DFT results

Task: estimate the Stillinger-Weber (force field) result for CdHgTeSe (R3m).
Answer: volume 30.9 Å³/atom

Q: What does PBEsol give for the (001) surface of Rh3Te4 (C2/m) (5.9 Å film)?
A: The density of states within about 0.2 eV of the Fermi level is 0.874 states/eV per atom.

Q: What does PBE give for a Si_Ge center in a sheet of Al₂PbGeI₂ (1 out of 4)?
A: The lattice constant a is 4.064 Å, the height between the outermost atoms is 8.655 Å, the mean distance from the doped site to its 6 nearest neighbours is 2.753 Å and the change in area per atom is -0.286 %.

Q: What does HSE06 give for an ordered Ga₀.₂Al₀.₈Sb(112̄0) slab (R3m) (8.8 Å thick film)?
A: The ionization potential is 5.21 eV.

Q: What does PBE give for a neutral V_As center (site 2 of 6) in In₂Al₅PAs₆ (P1) (28-site supercell) (remark: doubtful)?
A: The net spin moment of the cell is 0.334 μB and the largest spin moment on one atom is 0.024 μB.

Q: What does LDA give for a neutral V_Nb center in ordered Ta₀.₅Nb₀.₅N (P6̄m2) (36-site supercell)?
A: The density of states within about 0.4 eV of the Fermi level is 0.214 states/eV per atom.

Q: What does PBE give for Pd4TeSeS6 (P1) (remark: doubtful: it includes the strain energy of another functional's geometry)?
A: The formation energy is -0.23 eV/atom.

Q: What does PET-OMat-S (machine-learned potential) give for a Hf₂TiC₃(101̄0) slab (P3̄m1) (8.3 Å thick film)?
A: The surface energy is 3.45 J/m2.

Task: estimate the PBE+D3(BJ) result for a 2D slab of GeSSe (P3m1) (N = 3 layers).
Answer: mean distance to the nearest neighbour 2.478 Å, height between the outermost atoms 14.62 Å and mean spacing of the layers 5.849 Å

Q: What does PET-OMAD-S (machine-learned potential) give for a neutral Zr_Hf center in HfZrCN (R3m) (28-atom supercell at +2% equibiaxial strain parallel to (0001), pure elements as reservoirs)?
A: The formation energy is 0.04 eV.

Task: estimate the PET-OMat-S+D3(BJ) (machine-learned potential) result for BiSbTe3 (R3m).
Answer: bulk modulus 35 GPa

Task: estimate the PBE result for the (0001) surface of 4H-Cu (P63/mmc) (10.5 Å film).
Answer: surface energy 1.30 J/m2
As measured, Cu (fcc, Fm-3m) has a mean surface energy of 1.75 J/m².

Q: What does PBEsol give for a CrNiTe₂(010) slab (Imm2) (17.1 Å thick film) (remark: doubtful: it includes the strain energy of another functional's geometry)?
A: The surface energy is 0.99 J/m2.

Q: What does vdW-DF give for a clinoenstatite-type MgGeO₃(001) slab (10.3 Å thick film)?
A: The ionization potential is 6.57 eV.

Q: What does MACE-MPA-0 (machine-learned potential) give for the (11-20) surface of Mg4CdS5 (R3m) (6.1 Å film)?
A: The surface energy is 0.55 J/m2.

Q: What does LDA give for a 2D slab of ZnI₂ (P4₂/nmc) (number of layers: 1)?
A: The ionization potential is 6.04 eV.

Task: estimate the PBEsol+D3 result for a 2D slab of β-GaS (P6₃/mmc) (N = 2 layers).
Answer: calculated smallest direct gap 2.147 eV
In the lab, bulk GaS (P63/mmc) shows a smallest direct gap of 2.83 eV (single crystal, 298 K, E0 reflection peak at zone centre, possibly excitonic, same for both polarizations).

Task: estimate the PBEsol result for YScTa₂O₈ (P1) (remark: doubtful).
Answer: hole mass (harmonic mean over directions) 2.843 m_e

Q: What does PBE give for Mg₂SnZn₃S₃Se₃ (P31m)?
A: The highest zone-centre vibration of the computed cell is 310.6 cm⁻¹ and the hole mass (harmonic mean over directions) is 1.265 m_e.

Q: What does MACE-MPA-0 (machine-learned potential) give for InScGaN₃ (Cm)?
A: The volume is 14.1 Å³/atom.

Task: estimate the PBEsol result for a neutral V_Sn center in a sheet of SnS₂ (36-site supercell).
Answer: electron affinity 5.27 eV

Q: What does PBE+D3(BJ) give for ScSbSe₂Te (R3m)?
A: The lattice constant a is 4.010 Å, the lattice constant c is 28.64 Å, the density is 5.649 g/cm³, the mean distance to the nearest neighbour is 2.760 Å and the mean spacing of the layers is 9.547 Å.

Q: What does PET-OMAD-S (machine-learned potential) give for ordered Sn₀.₂₅Ge₀.₁₂₅Si₀.₆₂₅ (P1)?
A: The shear modulus (Hill average) is 35.26 GPa, the Young's modulus (Hill average) is 90.13 GPa, the highest zone-centre vibration of the computed cell is 478.3 cm⁻¹, the energy of mixing from Sn3Si5 and Ge3Si5 in the Cm structure is 19.54 meV/atom, the Poisson's ratio (Hill average) is 0.278 and the Vickers hardness (empirical estimate) is 5.324 GPa.

Q: What does PBE+D3(BJ) give for tetradymite-type Sb₂SeTe₂?
A: The volume is 29.7 Å³/atom.
In experiments on Sb2SeTe2 (R-3m), the volume is 30.32 Å³/atom (302 K, diffraction).

Task: estimate the PET-OMAD-S (machine-learned potential) result for VMoC (I-4m2) (remark: without LO-TO splitting).
Answer: highest zone-center phonon 781 cm-1

Q: What does PET-MAD-S 1.6 (machine-learned potential) give for a Ca₂PI(112̄0) slab (R3̄m) (8.6 Å thick film)?
A: The surface energy is 0.77 J/m2.

Task: estimate the LDA result for an AlB2-type HfB₂(112̄0) slab (P6/mmm) (9.4 Å thick film) (remark: doubtful: it includes the strain energy of another functional's geometry).
Answer: surface energy 4.22 J/m2

Q: What does PBEsol give for a CrB-type HfNi(001) slab (8.0 Å thick film)?
A: The density of states within about 0.2 eV of the Fermi level is 0.831 states/eV per atom.

Task: estimate the HSE06@PBE result for a c-Na₃SbS₄(001) slab (17.8 Å thick film).
Answer: calculated smallest direct gap 3.102 eV

Q: What does SevenNet-0 (machine-learned potential) give for InAl2AsSb2 (P3m1)?
A: The volume is 29.8 Å³/atom.

Q: What does r2SCAN give for a Ta_Zr center in t-ZrO₂ (1 out of 8)?
A: The lattice constant a is 3.602 Å, the lattice constant c is 5.197 Å, the mean distance from the doped site to its 4 nearest neighbours is 2.003 Å and the change in volume per atom is -0.588 %.

Q: What does PBE give for NaBiZr₂O₆ (C2/m)?
A: The volume is 17.2 Å³/atom.